Computed values

Mg₅BeSSe₅ in R3; GW (G₀W₀@r2SCAN); calculated band gap 4.67 eV
hcp Fe, uniaxial [1-100] strain of +2%; r2SCAN+rVV10; calculated band gap 0.00 eV; vs measured: unstrained Fe (Im-3m): band gap 0 eV (a metal, no gap)
SrCaNb₂O₆ in Pmn2₁; BEEF-vdW; calculated band gap 0.00 eV
LaPtSbO₆ in P-31c; BEEF-vdW; calculated band gap 2.29 eV
SrSn₂Se₃ in Immm; HSE06; calculated band gap 1.00 eV
tetragonal SnO, sheared by +2.4% between the [001] and [110] axes; HISS; calculated band gap 0.47 eV; vs measured: unstrained SnO (P4/nmm): band gap 0.7 eV
Sn₂GeTeSe₃ in P1, ordered, space group P1, 42% unlike pairs; BEEF-vdW; calculated band gap 0.00 eV
inverse Heusler Fe2CoSi in F-43m, +1% biaxial strain in the (001) plane; r2SCAN; calculated band gap 0.00 eV